Calculated properties

SrPb3F8 (Pm-3m) | DFT-PBEsol | average volume per atom: 16.8 Å3/atom
L10 GaTi (P4/mmm) | PW91 | calculated electronic band gap: 0.00 eV
AlB2-type YB2 (P6/mmm), -1% uniaxial strain along [11-20] | DFT-PBEsol | electron-phonon resistivity at 300 K: 12.7 μΩ cm; vs measured: unstrained YB2 (P6/mmm): resistivity = 39 μΩ cm (300 K)
B1 NaF, at 1.5 GPa | GW (G₀W₀@PBEsol) | calculated minimum vertical band gap: 10.83 eV; vs measured: NaF (Fm-3m) at ambient pressure: band gap = 11.9 eV
2H-SiC (P6_3mc), +2% biaxial strain in the (0001) plane | r2SCAN+D4 | calculated electronic band gap: 2.78 eV; vs measured: unstrained SiC (2H, P63mc): band gap = 3.33 eV
SnRbAs (P6_3mc) | DFT-PBEsol | E_form: -0.38 eV atom⁻¹
ordered AlP0.25As0.75 (R3m) | PET-OMat-S (machine-learned potential) | bulk modulus B0: 71 GPa
B2NP (Cm), +1.5% uniaxial strain along [010] | PBE+D3(BJ) | bulk modulus B0: 184 GPa
LiIS3 (P6_3) | DFT-PBEsol (remark: doubtful) | average electron effective mass: 0.68 m0
AlBN2 (P3m1), -1.5% uniaxial strain along [1-100] | GW (G₀W₀@PBE) | calculated minimum vertical band gap: 6.669 eV
Ca2Sb (I4/mmm) | DFT-PBEsol | mass per unit volume: 3.643 g cm⁻³ | mean NN distance: 3.172 Å | lattice parameter along the a axis: 4.716 Å | c-axis length: 16.56 Å | average distance from the Sb site to its 9 nearest neighbors: 3.305 Å; vs measured: a = 4.67 Å (X-ray diffraction); Ca2Sb (I4mm): density = 3.65 g/cm³ (single crystal)
D022 Al3Nb | DFT (r2SCAN) (remark: doubtful) | electron-phonon resistivity at 300 K: 21.8 μΩ cm
Heusler AlCu2Hf | WC | DOS near EF (about ±0.2 eV): 0.301 states/eV per atom | mean magnitude of the group velocity on the Fermi surface: 7.652 10⁵ m/s
CaCSe3 (R-3c) | DFT-PBEsol (remark: doubtful) | direction-averaged optical dielectric constant: 6.183 | directionally averaged long-wavelength refractive index: 2.487
Al2PN (P-4m2) | PET-OMAD-S (machine-learned potential) | average volume per atom: 14.8 Å3/atom
Au5Pd (R32) | DFT (r2SCAN) | out-of-plane (c-axis) ρλ product: 11.33 10⁻¹⁶ Ω m²